Computed values

1. CuLiB2C2 (Imm2, #44): PBEsol enthalpy of formation -0.1 eV atom⁻¹
2. thortveitite-type In2Ge2O7 (C2/m): PET-OMAD-S (machine-learned potential) cell volume per atom 13 Å³/atom [observed: volume = 12.54 Å³/atom (diffraction)]
3. Cu3In2AlO6 (C2/m), +3% biaxial strain in the (010) plane: MACE-MPA-0 (machine-learned potential) cell volume per atom 13 Å³/atom
4. ScInO3 (P63/mmc, #194): LDA computed electronic band gap 2.5 eV
5. VSe2, two-dimensional crystal: rev-vdW-DF2 N(E) within ~0.2 eV of EF 0.689 states/eV per atom, spin polarisation in the vicinity of the Fermi level -13.72 %, max. atomic spin moment ms 0.337 μB
6. CdBe4S5 (R3m): PET-MAD-S 1.6 (machine-learned potential) (remark: without LO-TO splitting) highest optical phonon frequency at Γ 658 cm^-1
7. W2MoS6, two-dimensional crystal: HSE06@PBE computed lowest direct band-gap energy E_dir 2.336 eV
8. CuBa2HgO4 (P4/mmm, #123), under uniaxial strain of +1% in the [100] direction: PBEsol N(E) within ~0.2 eV of EF 0.089 states/eV per atom, elastic strain energy 0.563 meV/atom
9. Al3NiPt (P3m1, #156): PBEsol (remark: without LO-TO splitting) highest optical phonon frequency at Γ 383 cm^-1
10. ordered Sn0.25Si0.75C (P-43m, #215): LDA me* 0.59 mₑ
11. GeBiInS4 (I-4m2, #119), pressure: 2 GPa: r2SCAN N(E) within ~0.2 eV of EF 0.060 states/eV per atom
12. AlGaO3 (R32, #155): PBEsol+D3 computed lowest direct band-gap energy E_dir 3.807 eV [observed: AlGaO3 (alloy, R-3c): band gap = 6.45 eV (film, XPS energy-loss onset)]
13. FeSi-type RuSi (P213, #198), pressure: 1.5 GPa: PBE (remark: without LO-TO splitting) highest optical phonon frequency at Γ 436 cm^-1
14. chalcopyrite GaCuSe2, ε_biax = +1.6% in the (001) plane, all other strains zero: PBEsol lowest ω_opt(Γ) (< 0 if imaginary) 64.33 cm^-1
15. NiO (R-3m, #166): PBEsol cell volume per atom 9 Å³/atom [observed: NiO (Fm-3m): volume = 9.08 Å³/atom (diffraction)]
16. ordered GaP0.4As0.6 (I-4m2, #119), under uniaxial strain of +0.5% in the [100] direction: GFN1-xTB (tight binding) cell volume per atom 23 Å³/atom